Simulation summary

AsFTe (space group P2₁) by r2SCAN+rVV10 → volume 23 A^3/atom
CuAgBi (space group P1) by r2SCAN+rVV10 → volume 21 A^3/atom
Bi₃GaSe₆ (space group C2/m) by r2SCAN+rVV10 → volume 28 A^3/atom
Ag₃Cs₂F₁₂Zr (space group C2) by r2SCAN meta-GGA → volume 20 A^3/atom
Al₄Ge₃ (space group R3̄m) by r2SCAN meta-GGA → volume 22 A^3/atom
PtSc (space group R3̄m) by r2SCAN meta-GGA → volume 19 A^3/atom [measured: PtSc (Pm-3m): volume 17.48 Å³/atom (diffraction)]
Lu3Fe2AlSi2 (space group Cmcm) by r2SCAN meta-GGA → volume 18 A^3/atom
Y9C (space group P63/mcm) by r2SCAN meta-GGA → volume 31 A^3/atom
Co₇IrMg₄Y₄ (space group Cmm2) by DFT (PBEsol) → volume 18 A^3/atom
Si₃Ti₂Y₂ (space group I2₁3) by r2SCAN meta-GGA → volume 19 A^3/atom
CCu₃LaO₅ (space group Pcca) by r2SCAN+rVV10 → volume 13 A^3/atom
W5O2N6 (space group P63/mmc) by HSE06 hybrid DFT → volume 11 A^3/atom
Li₅Mn₇O₁₆ (space group Pnnm) by r2SCAN+U → volume 10 A^3/atom
LaLuTe₃ (space group Pnma) by r2SCAN+rVV10 → volume 33 A^3/atom
Al₃C₃Cr (space group R3m) by DFT (PBEsol) → volume 11 A^3/atom
K2NaLiNb4O8 (space group P-3m1) by r2SCAN+rVV10 → volume 11 A^3/atom
GaNbSc (space group P4/nmm) by r2SCAN meta-GGA → volume 19 A^3/atom
BaGdO (space group P4/mmm) by r2SCAN meta-GGA → volume 35 A^3/atom
Al2Ti3O5 (space group P-1) by r2SCAN+U → volume 10 A^3/atom
ScAlSiO5 (space group P-1) by r2SCAN meta-GGA → volume 10 A^3/atom
CoFeSiTi₂ (space group Cm) by r2SCAN meta-GGA → volume 13 A^3/atom
BaCoZnAs2 (space group I-4m2) by r2SCAN meta-GGA → volume 22 A^3/atom
O₃SrV (space group P3̄m1) by r2SCAN meta-GGA → volume 12 A^3/atom [measured: O3SrV (Pm-3m): volume 11.33 Å³/atom (diffraction)]
PdSb₃V₃ (space group P3) by r2SCAN+rVV10 → volume 19 A^3/atom
CrS₄Zn₂ (space group C2/m) by r2SCAN+rVV10 → volume 19 A^3/atom
Mg₃N₄Ta₂ (space group R3̄m) by r2SCAN meta-GGA → volume 12 A^3/atom
CaAl2O4 (space group P21/c) by r2SCAN meta-GGA → volume 12 A^3/atom [measured: volume 12.76 Å³/atom (diffraction)]
CrO₄Os (space group Pnc2) by r2SCAN+U → volume 10 A^3/atom
C₃IrZn₄ (space group P3̄) by r2SCAN meta-GGA → volume 12 A^3/atom
MgW3O8 (space group P2/m) by r2SCAN+U → volume 11 A^3/atom
Hf₂MnZn₃ (space group R3̄m) by r2SCAN meta-GGA → volume 16 A^3/atom
Cr₃CuSe₅ (space group Pna2₁) by r2SCAN meta-GGA → volume 20 A^3/atom